Compound & Space group & Case & experimental value & Theory & Remark & Result \\
\hline
ordered Sn0.5Ge0.25Si0.25 & P-3m1, no. 164 & - & - & DFT-PBEsol & without LO-TO splitting & highest zone-center phonon frequency 327 cm⁻¹ \\
(010) NbV2W3Mo6 surface & Cmmm, no. 65 & 4.7 Å film & - & DFT-HSE06 & - & calculated band gap 0.0 eV \\
(001) ordered Ta0.2Nb0.8 surface & I4/m, no. 87 & 4.9 Å film & - & DFT-HSE06 & doubtful: it includes the strain energy of another functional's geometry & surface energy 2.4 J/m² \\
TaW4S9Te & R3m, no. 160 & F_i^0, 45-atom cell, from the pure elements & - & r2SCAN+rVV10 & doubtful: the cells may differ in a second way, such as a distortion that only some of them made, so their differences needn't come from the stated change & formation energy -0.8 eV \\
(0001) YBiO3 surface & R-3, no. 148 & 9.8 Å film & YBiO3 (defective fluorite-type cubic, Fm-3m): smallest direct gap 3.6 eV (film, spectroscopic ellipsometry and optical transmission) & DFT-r2SCAN & - & calculated smallest direct gap 3.096 eV \\
(001) SrMgAu surface & Pnma, no. 62 & 8.9 Å film & - & DFT-PBEsol & - & surface energy 0.7 J/m² \\
Al4In2N5As & P1, no. 1 & - & - & MACE-MPA-0 (machine-learned potential) & - & volume 14 Å³ per atom \\
Nb3WRh4Ni8 & I4/mmm, no. 139 & - & - & WC & doubtful: it includes the strain energy of another functional's geometry & energy of mixing from WRhNi2 and NbRhNi2 in the P4/mmm structure 3.623 meV/atom \\